First-principles data

Ta (Im-3m), (001) surface, 16.4 Å film by PET-MAD-S 1.6 (machine-learned potential) => surface energy γ 2.8 J/m2 [observed: Ta (bcc, Im-3m): mean surface energy 2.8 J/m²]
rhombohedral ordered Sn$_{0.2}$Ge$_{0.8}$Se$_{0.2}$Te$_{0.8}$ (No. 160) by HSE => computed E$_g$ 0.7 eV
ZrTi2N3 (P-3m1), (10-10) surface, 8.0 Å film by GGA-PBE => work function φ 4.0 eV
ordered Hf$_{0.5}$Zr$_{0.5}$VS$_4$, sheet by PW91 => net spin moment 0.2 μ_B/atom
β-InGaO$_3$ by MACE-MPA-0+D3(BJ) (machine-learned potential) => average volume per atom 13 Å³ per atom [observed: InGaO3 (P63/mmc): volume 11.42 Å³/atom (diffraction)]
tetragonal Li$_2$PbGeS$_4$ (No. 121), Ga-on-Ge substitution, substituted fraction x = 1/4 by r²SCAN (remark: doubtful: two programs disagree under PBEsol) => avg. dopant–NN distance (4 neighbors) 2.266 Å
WTaTe4 (P-6m2), neutral W vacancy, 24-atom cell, from the pure elements by DFT-LDA (remark: doubtful: it includes the strain energy of another functional's geometry) => energy of formation 2.3 eV
orthorhombic CoPtAl$_2$(010) (No. 26), 20.6 Å thick by GGA-PBEsol => surface energy γ 2.2 J/m2
hexagonal Mg$_3$Au(0001) (No. 194), 4.3 Å thick by AM05 (remark: doubtful: it includes the strain energy of another functional's geometry) => surface energy γ 0.9 J/m2
KAgO2 (P21/c) by HSE06@PBE => computed minimum direct energy gap 2.281 eV
monoclinic Hg$_6$SeTe$_5$(010) (No. 8), 6.8 Å thick by GGA-PBEsol => electron affinity (EA) 4.2 eV
trigonal CoNiAs$_2$ (No. 164) by GGA-PBEsol (remark: doubtful: it includes the strain energy of another functional's geometry) => ΔE$_f$ -0.3 eV atom⁻¹
rhombohedral ordered YSc$_{0.5}$Ga$_{0.5}$N$_2$ (No. 160), Pb-on-Ga substitution, substituted fraction x = 1/4 by GGA-PBE (remark: doubtful: it includes the strain energy of another functional's geometry) => substitution energy 2.6 eV
Ga3Al3As2PSb3 (P31m), (10-10) surface, 18.8 Å film by PBE+D3 (remark: doubtful: it includes the strain energy of another functional's geometry) => surface energy γ 0.6 J/m2
HfSSe (P3m1), sheet, 3 layers by rVV10 => ionization potential 5.8 eV
rhombohedral LaYAl$_2$O$_6$ (No. 155), neutral Al-site vacancy, pure-element reservoirs, 40-atom supercell by DFT-LDA (remark: doubtful: it includes the strain energy of another functional's geometry) => energy of formation 12.8 eV
trigonal B$_2$AlAsSb$_2$(11$\bar{2}$0) (No. 156), 3.8 Å thick by r²SCAN => ionization potential 5.3 eV
orthorhombic CuAl$_2$(010) (No. 65), 17.4 Å thick by GGA-PBEsol => work function φ 4.5 eV
NaAgClBr (R3m), (11-20) surface, 6.1 Å film by GGA-PBEsol => computed minimum direct energy gap 2.518 eV
Na$_3$Bi, (110) film, thickness ~13 Å, Au replacing the outermost Na atoms by GGA-PBEsol => work function φ 3.9 eV
tetragonal La$_2$NiS$_4$ (No. 139) by GGA-PBE => average volume per atom 23 Å³ per atom
monoclinic ordered In$_{0.5}$Ga$_{0.5}$AlO$_3$ (No. 8) by PBEsol+D3(BJ) => computed E$_g$ 2.8 eV
InAlO3 (R3m) by HSE06@PBE => computed minimum direct energy gap 4.142 eV
VCrP2Se8 (C2) by DFT-LDA => net spin moment 0.4 μ_B/atom